When a sheet of PtO2 [P63mc] (2 layers) is calculated with LDA, the computed lowest direct band-gap energy E_dir is 1.917 eV.

When the (010) TiTaAl4 surface [Amm2, no. 38] (5.9 Å thin film) is calculated with GGA-PBE, the ⟨dNN⟩ is 2.760 Å, the film thickness (nucleus to nucleus) is 4.140 Å and the minimum interatomic distance is 2.697 Å.

We ran GGA-PBE on the (101) ZnIn2 surface [I4/mcm, no. 140] (10.8 Å thin film) and found that its ⟨dNN⟩ is 2.868 Å, its film thickness (nucleus to nucleus) is 9.473 Å and its minimum interatomic distance is 2.689 Å.

When the (100) CuBiOTe surface [P4/nmm, no. 129] (6.0 Å thin film) is calculated with r²SCAN (remark: doubtful), the D(E) averaged from about 0.2 eV below to about 0.2 eV above EF is 0.148 states/eV per atom.

We ran GGA-PBE on neutral P on the Al site (site 4 of 4) in Ga4Al4P5As3 [P1, no. 1] (supercell size: 32 atoms) and found that its mean outward NN displacement Δr around the defect is 0.012 Å and its maximum host-atom displacement is 0.064 Å.

We ran RPBE on neutral O in an interstitial position in Al2PAs [P-4m2, no. 115] (relative to the pure elements, supercell of 32 atoms) (remark: doubtful: it includes the strain energy of another functional's geometry) and found that its E_form is -1.2 eV.

We ran GGA-PBEsol on Ga6As2Sb3P [Cm, no. 8] and found that its enthalpy of mixing ΔH_mix from the Cmc21 end members Ga3AsSb2 and Ga3AsP2 is 26.98 meV/atom.

When Ru3Ga [P63/mmc] is calculated with RPBE, the magnetic moment is 0.2 μ_B/atom.

We ran GGA-PBE on PdTeSe [C2/m, no. 12] and found that its formation energy per atom is -0.3 eV atom⁻¹.

We ran GGA-PBEsol on the (110) ReTe2 surface [Pa-3, no. 205] (4.6 Å thin film) and found that its D(E) averaged from about 0.2 eV below to about 0.2 eV above EF is 0.808 states/eV per atom.

When NiMg [Pm-3m] is calculated with SevenNet-l3i5 (machine-learned potential), the mean atomic volume is 14 Å3/atom.

We ran GGA-PBE on In3Al2P5 [R3m, no. 160] and found that its effective mass of electrons is 0.38 m₀.

We ran rev-vdW-DF2 on Mo2S3Se [Cm, no. 8] and found that its mean atomic volume is 18 Å3/atom.

In the lab, bulk NiWO4 (wolframite, P2/c) shows a band gap of 2.97 eV. When the (001) monoclinic NiWO4 surface (5.0 Å thin film) is calculated with GGA-PBE, the computed band gap is 0.2 eV.

We ran GGA-PBEsol on Ga2Al2PNSb2 [P2, no. 3] and found that its D(E) averaged from about 0.4 eV below to about 0.4 eV above EF is 0.244 states/eV per atom, its Voigt–Reuss–Hill shear modulus is 22.56 GPa, its isotropic Young's modulus in the Voigt–Reuss–Hill (VRH) scheme is 61.39 GPa, its maximum zone-centre vibrational frequency of the computational cell is 554.6 cm⁻¹, its Poisson's ratio (Voigt–Reuss–Hill average) is 0.360 and its longitudinal wave speed cL in a polycrystal is 4.658 km s⁻¹.

We ran LDA on the (11-20) delafossite PdCoO2 surface (5.6 Å thin film) and found that its D(E) averaged from about 0.2 eV below to about 0.2 eV above EF is 0.760 states/eV per atom.

When the (110) surface of Cs2BrI [P4/mmm] (6.2 Å film) is calculated with PBE+SOC, the ionization energy is 4.9 eV.

Experimentally, bulk InS (Pnnm) has a band gap of 1.9 eV (single crystal, 300 K, optical measurements). When a sheet of InS [C2/m] (1 layer) is calculated with HSE06@PBE, the computed band gap is 2.7 eV.

When the (110) Hf2RuNi surface [P4/mmm, no. 123] (6.8 Å thin film) is calculated with GGA-PBEsol, the work function φ is 3.9 eV.

We ran GGA-PBE on Ga substituting for Zn (site 2 of 2) in MgZn2O3 [Cmc21] (1 in 8) and found that its substitutional energy is 0.1 eV.

When Hf3ZrTe3S2Se3 [Cm] is calculated with optB86b-vdW, the computed band gap is 0.0 eV.

When a substitutional Hf impurity at the Ti site (14-fold site) in Ti5Ga4 [P63/mcm, no. 193] (doped with 5% hafnium) is calculated with LDA, the D(E) averaged from about 0.4 eV below to about 0.4 eV above EF is 1.047 states/eV per atom.

When α-Zr [P63/mmc, no. 194] is calculated with PBEsol+SOC, the D(E) averaged from about 0.4 eV below to about 0.4 eV above EF is 1.229 states/eV per atom.

Experiment gives HfO2 (P21/c) a formation enthalpy of -1145 kJ/mol (monoclinic). When monoclinic HfO2 is calculated with GGA-PBEsol, the formation energy per atom is -3.6 eV atom⁻¹.

As measured, InAs (F-43m) has a bulk modulus of 57.9 GPa (zincblende). When InAs is calculated with GGA-PBE, the bulk modulus is 49 GPa.

When a substitutional P impurity at the S site (site 2 of 3) in TiS3 [P21/m, no. 11] (substituted fraction x = 1/24) is calculated with r2SCAN+D3(BJ), the unit-cell edge length a is 4.971 Å, the unit-cell edge length b is 3.373 Å, the cell length c is 8.827 Å, the doped-site bond distance d_avg, averaged over the 4 nearest neighbours is 2.576 Å and the per-atom volume change ΔV/V0 is -0.314 %.

We ran GGA-PBE on a film with its surfaces parallel to the (001) planes of ZrC (thickness t ≈ 9 Å) and found that its D(E) averaged from about 0.2 eV below to about 0.2 eV above EF is 0.158 states/eV per atom.

In the lab, the (111) surface of W (Im-3m) shows a work function of 4.47 eV ((111) face). We ran LDA on the (111) W surface (12.9 Å thin film) and found that its work function φ is 4.4 eV.

When the (11-20) In5N2As3 surface [R3m, no. 160] (5.9 Å thin film) is calculated with GGA-PBEsol, the ionization energy is 4.9 eV.

When the neutral Ta vacancy in ZrTaC2 [R-3m, no. 166] (supercell size: 28 atoms) is calculated with r²SCAN, the D(E) averaged from about 0.4 eV below to about 0.4 eV above EF is 0.221 states/eV per atom.

When the (001) CdHfO3 surface [C2/m, no. 12] (7.1 Å thin film) is calculated with r²SCAN, the ionization energy is 6.4 eV.

When Al at a substitutional site in beta-Sn [I41/amd, no. 141] (doped with 6.25% aluminum) is calculated with GGA-PBE, the unit-cell edge length a is 5.889 Å, the cell length c is 3.206 Å, the doped-site bond distance d_avg, averaged over the 6 nearest neighbours is 2.967 Å and the per-atom volume change ΔV/V0 is -2.093 %.